{"compound": "beta-NiZn", "space_group": "Pm3̄m, #221", "method": "GGA-PBEsol", "V/N [Å³/atom]": 11, "lab value": "volume = 12.30 Å³/atom (diffraction)"}
{"compound": "TiNi2Sn", "space_group": "Fm-3m", "system": "at 2 GPa", "method": "DFT-LDA", "V/N [Å³/atom]": 13, "lab value": "TiNi2Sn (Fm-3m) at ambient pressure: volume = 14.11 Å³/atom (diffraction)"}
{"compound": "HfSiC₂", "space_group": "R3m, #160", "system": "(0001) in-plane biaxial strain of +0.5%", "method": "GGA-PBEsol", "V/N [Å³/atom]": 13}
{"compound": "3C-silicon carbide", "space_group": "F4̄3m, #216", "system": "8 GPa", "method": "rev-vdW-DF2", "V/N [Å³/atom]": 10, "lab value": "SiC (F-43m) at ambient pressure: volume = 10.35 Å³/atom (diffraction)"}